Simulation summary

Calculations on NaAlSe2 (Cc) with HSE yield a calculated bandgap of 3.29 eV.
Calculations on La4Ni15Br (No. 166) with r²SCAN yield a G of 28 GPa and a Young's modulus E of 77 GPa.
Calculations on Ni8CdZn2Si13 (No. 216) with r²SCAN yield a ΔE_f of -0.30 eV/atom.
Calculations on a neutral nitrogen vacancy defect (Vac_N) in ScZr2N2 (No. 166) (μ_N at the N-rich limit) with r²SCAN yield a defect formation enthalpy ΔH_f of 4.18 eV.
With r²SCAN, we obtain for the (221) surface of Cs4Li4Cu2Ga2Se5S3 (P2) (remark: may be polar) a surface formation energy of 0.33 J m-2.
Calculations on Hg4(HF)(OH)4F4 (No. 4) with r2SCAN+rVV10 yield a density of 7.35 g/cm³, an E_compound − E_competing phases of 23 meV atom⁻¹ and an E_coh of 2.90 eV/atom.
Calculations on KNb13O33 (No. 47) with r²SCAN yield a surface energy weighted by Wulff facet area fractions of 0.34 J m-2, an area fraction of the dominant facet family in the Wulff shape of 73 %, a Wulff shape flatness of 4.98, an elongation of the equilibrium morphology of 1.5, an equilibrium crystal shape (ECS) sphericity Ψ of 0.56 and an energy of formation of a 5 nm nanocrystal of -2.787 eV/atom.
Calculations on KNa2Zr5Ni4Cu2Sn6 (P3m1) with r²SCAN yield a ΔE_f of -0.52 eV/atom.
With r²SCAN, we obtain for KMoO3 (No. 221) a ΔE_f of -2.23 eV/atom.
With r²SCAN, we obtain for AuAl (Pnma) a density of 10.80 g/cm³, an E_compound − E_competing phases of 4 meV atom⁻¹, an E_coh of 3.90 eV/atom and a density of states at the Fermi level of 0.23 per eV per atom. As measured, AuAl (monoclinic B31, P21/m) has a density of 10.7 g/cm³.
With the study of adsorption in HSE06+D4 (starting from r2SCAN's structures), we obtain for the (010) facet of Ga5O6(BO3) (No. 36) (remark: at this coverage) a HSE06+D4 adsorption energy of hydrogen of 0.54 eV.
Calculations on beta-Sn (I41/amd) with r2SCAN+rVV10 yield a bulk modulus of 57 GPa. When it is measured, the bulk modulus is 58.2 GPa (β, 293 K).
With r²SCAN, we obtain for YGeNbO6 (No. 14) a net magnetic moment μ of 0.00 Bohr magnetons per atom.
With r2SCAN+D4, we obtain for Bi2CdO4 (C2/m) a density of 8.57 g/cm³ and an E_compound − E_competing phases of 17 meV atom⁻¹.
Calculations on MoSeCl (No. 2) with r2SCAN+rVV10 yield a net magnetic moment μ of 0.00 Bohr magnetons per atom.
With r²SCAN, we obtain for the (100) facet of Ga2S3 (No. 44) an E_vac − E_VBM of 6.70 eV.
With r2SCAN+U, we obtain for Cu2Mn3(AsO4)3 (No. 15) (remark: the magnetic order is undecided) a maximum magnetic moment on an individual atom of 4.27 Bohr magnetons, a μ_0M_s of 0.64 T and a magnetic energy difference ΔE = E_other − E_FM (lowest-energy other order) of -48 meV per magnetic atom.
Calculations on kieserite-type MgSeO4·H2O (No. 15) with a learned potential, on slabs that it relaxed and DFT didn't yield an average surface energy of the equilibrium crystal shape from slabs relaxed with a machine-learned potential rather than DFT of 0.60 J m-2, a Wulff area fraction of the main facet family from slabs relaxed with a machine-learning potential but not with DFT of 37 %, a flatness of the equilibrium crystal shape from slabs relaxed with a machine-learning potential rather than DFT of 1.26, an elongation of the Wulff polyhedron based on surface slabs relaxed by a machine-learned force field instead of DFT of 1.13 and a Wulff shape sphericity (MLIP-relaxed slabs, no DFT relaxation) of 0.89.
Calculations on orthorhombic antiperovskite Ba3GeO with HSE yield a calculated bandgap of 0.59 eV. In experiments on it, the band gap is 0.58 eV (orthorhombic inverse perovskite, ceramic, 300 K, diffuse reflectance).
Calculations on Ti3SiO (No. 63) with r²SCAN yield a net magnetic moment μ of 0.00 Bohr magnetons per atom.
With r2SCAN+rVV10, we obtain for LiSb2Te2 (Cm) a calculated smallest valence-to-conduction band separation at the same k-point of 0.34 eV.
Calculations on NaTlF2 (No. 63) (non-spin-polarized) with r²SCAN yield a volume of 23.3 Å³/atom.
With r²SCAN, we obtain for Zr3Ir3SiB2 (No. 189) a calculated bandgap of 0.00 eV.
With HSE, we obtain for Cs2Mg3O4 (No. 72) a calculated smallest valence-to-conduction band separation at the same k-point of 4.80 eV, a calculated band gap in the presence of spin-orbit coupling of 4.80 eV, a density of 4.21 g/cm³ and an E_compound − E_competing phases of 99 meV atom⁻¹.